Calculated properties

Al<sub>3</sub>AsSb<sub>2</sub> (Imm2), +1.6% equibiaxial strain in (001); DFT-LDA (remark: without LO-TO splitting); ω<sub>max</sub>(Γ): 341 1/cm
CoI2, sheet, on the lattice of FeI2; GGA-PBE (remark: doubtful); E<sub>vac</sub> − E<sub>F</sub>: 5.4 eV
BaSrTi<sub>2</sub>O<sub>6</sub> (Cm), uniaxially strained by -1% along [010]; rigid-ion Morse (force field) (remark: doubtful); average volume per atom: 12 Å³ per atom
HfMo<sub>2</sub>N<sub>3</sub> (C2/m), +2.4% equibiaxial strain in (010); GGA-PBEsol; average volume per atom: 11 Å³ per atom
HfZrGeO6 (P3m1); r²SCAN; calculated E<sub>g</sub>^dir: 2.628 eV
rock-salt ZnO; PET-OMat-S (machine-learned potential); compression modulus: 160 GPa [experiment: bulk modulus 202.5 GPa (powder, 300 K, high-pressure X-ray diffraction)]
CdSnO<sub>2</sub> (P4/mmm); GGA-PBEsol; N(E) within ~0.2 eV of E<sub>F</sub>: 0.123 states/eV per atom; Hill shear modulus: 36.67 GPa; E<sub>Hill</sub>: 100.1 GPa; elastic stiffness coefficient c<sub>11</sub>: 164.0 GPa; elastic stiffness coefficient c<sub>12</sub>: 111.9 GPa; elastic stiffness coefficient c<sub>13</sub>: 90.47 GPa
SnBiF (P-6m2); GGA-PBEsol; ρ: 8.967 g cm⁻³; average nearest-neighbour interatomic distance: 2.845 Å; lattice parameter a: 4.634 Å; lattice parameter c: 3.452 Å; mean Bi-site bond distance (CN = 14): 3.222 Å
IrCu (Cmmm), cell parameters taken from CoCu; GGA-PBEsol; N(E) within ~0.2 eV of E<sub>F</sub>: 0.860 states/eV per atom; ⟨v<sub>F</sub>⟩: 4.491 10⁵ m/s
Mg2SnGeO6 (R3); HSE; calculated E<sub>g</sub>^dir: 4.748 eV
tetragonal LaOBiS<sub>2</sub>; LDA (VWN); calculated electronic band gap: 0.8 eV [experiment: band gap 1.1 eV (layered BiS2-type, ceramic, 300 K, ultraviolet photoemission)]
InGa<sub>4</sub>AsSb<sub>4</sub> (R3m), -0.5% equibiaxial strain in (11-20); PET-MAD-S 1.6 (machine-learned potential); average volume per atom: 29 Å³ per atom
K<sub>2</sub>TaNbO<sub>6</sub> (Fm-3m); PBE+U; average volume per atom: 13 Å³ per atom
ZB GaAs; DFT-LDA; average volume per atom: 22 Å³ per atom [experiment: volume 22.59 Å³/atom (diffraction)]
Cd<sub>2</sub>AsI (P3m1); GGA-PBEsol; E<sub>form</sub>: -0.2 eV per atom
Pb3Ti2SnO9 (Cm), +1.5% biaxial strain in the (001) plane; PBE0; calculated electronic band gap: 4.1 eV